AuInS2 (01-12) surface in R-3m, slab: large
functional: RPBE
remark: relaxed again to a volume 8% larger than its try's
RPBE E_ad(H2O): -0.29 eV

AgHgVO4 in Pnma
functional: r²SCAN
volume: 14.2 A^3/atom
lab value: AgHgVO4 (C2): volume 14.04 Å³/atom (293 K, diffraction)

Cs4Rb2MgV2O8Te in P-3m1
functional: r²SCAN
volume: 26.4 A^3/atom

MoIn31Sn16SbTe15 in P1
functional: r2SCAN+rVV10
magnetization M: 0.00 μB/atom

Li4RhH5 in I4/m, (001) surface
functional: r²SCAN
workfunction: 2.93 eV

Y2AuAlO5 in P31m
functional: r2SCAN, averaged at 300 K, over all directions
mean hole effective mass m_h*: 1.11 mₑ

BiSeS in Cmc2_1
functional: HSE06
computed minimum direct energy gap: 1.48 eV

LiGa5S8 in C2
functional: the study of doping limits (r2SCAN+rVV10, against HSE06's band edges)
p-type doping limit relative to the valence band maximum: 1.15 eV
n-type Fermi-level pinning position below the conduction band edge: 0.41 eV
doping limit (lesser of n-type and p-type): 0.41 eV

La2Be29Si4 in P321
functional: r²SCAN
crystal density: 2.96 g/cm³
signed distance to the hull of all other phases (positive above): 41 meV atom⁻¹
E_coh: 3.99 eV per atom
total DOS at the Fermi energy: 0.14 per eV per atom

LaInSbN in R3m
functional: r²SCAN
crystal density: 6.39 g/cm³
signed distance to the hull of all other phases (positive above): -2 meV atom⁻¹
E_coh: 4.31 eV per atom

CsCa23Zr3TaO32 in Fmm2
functional: r2SCAN0
volume: 14.7 A^3/atom

YAg6F12 in R-3
functional: r²SCAN
shear modulus G: 13 GPa
elastic modulus (E): 35 GPa

Mn3Co4Si (001) surface in I4/mmm
functional: r²SCAN
surface energy: 2.29 J/m2

NaTe2 (101) surface in I4/mcm
functional: r²SCAN
workfunction: 4.34 eV

Zr3N4 in C2/m
functional: r²SCAN
formation enthalpy: -1.79 eV per atom

RbKLiAlAs2 in Pbcm
functional: HSE06+D3
computed minimum direct energy gap: 2.63 eV
computed electronic band gap E_g with SOC included: 2.54 eV
crystal density: 3.58 g/cm³
signed distance to the hull of all other phases (positive above): 1 meV atom⁻¹

Pt4Cu2ZnAl in P4/mmm
functional: r²SCAN
formation enthalpy: -0.60 eV per atom

Na2Si5O11 in Cmc2_1
functional: r²SCAN
shear modulus G: 31 GPa
elastic modulus (E): 76 GPa

K2Pb3O4 in P1
functional: HSE06
computed E_gap: 2.24 eV

Nb2W3Re3N12 in P-62m
functional: GGA-PBEsol
computed E_gap: 0.00 eV

CuAu5 (010) surface in Imm2
functional: r²SCAN
workfunction: 5.09 eV

Zn3Mn2Ta6O20 in P1
functional: r2SCAN+U
formation enthalpy: -2.75 eV per atom

NaCaScSe3 in C2/m
functional: HSE06
magnetization M: 0.00 μB/atom

SrCdSn in P-62m
functional: r²SCAN
formation enthalpy: -0.60 eV per atom

Cd2Sn2Sb3As (001) surface in C2
functional: r2SCAN+rVV10
surface energy: 0.62 J/m2

LiBaCuSiTe4 in I-4
functional: HSE06
formation enthalpy: -0.84 eV per atom

Cd3GaS4Cl in I-4
functional: HSE06
computed E_gap: 2.32 eV

Ba2ZrSe2S2 in I4/mmm
functional: HSE06
computed minimum direct energy gap: 1.17 eV
computed electronic band gap E_g with SOC included: 1.07 eV
crystal density: 4.79 g/cm³
signed distance to the hull of all other phases (positive above): -24 meV atom⁻¹

MgTi2CN2 in P-3m1
functional: r²SCAN
magnetization M: 0.00 μB/atom

RbTi6N8 in P21/m
functional: r²SCAN
formation enthalpy: -1.60 eV per atom

AcGe3 (10-12) surface in P6_3/mmc
functional: r²SCAN
workfunction: 3.42 eV

BiMgO(PO4) in P21/c
functional: r²SCAN
formation enthalpy: -2.38 eV per atom